Computed values

| Compound | Space group | measured | Theory | Electron-phonon coupling λ |
|---|---|---|---|---|
| Li5GeSi | R3m | - | linear response in PBEsol | 0.25 |
| LaBeSi | P-6m2 | - | linear response in PBEsol | 0.76 |
| TaAu2 | Immm | - | linear response in PBEsol | 0.37 |
| LiZrRuSn | F-43m | - | linear response in PBEsol | 0.78 |
| Sr3Al2Ge2 | Immm | - | linear response in PBEsol | 0.24 |
| Pt5SnGe | P4/mmm | - | linear response in PBEsol | 0.11 |
| La2Ga2I | P63/mmc | - | linear response in PBEsol | 0.26 |
| PdBi2 | Fm-3m | PdBi2 (alpha, monoclinic centrosymmetric, C2/m): electron–phonon coupling constant = 0.54 (single crystal, by McMillan's formula, heat capacity with McMillan analysis) | linear response in PBEsol | 0.28 |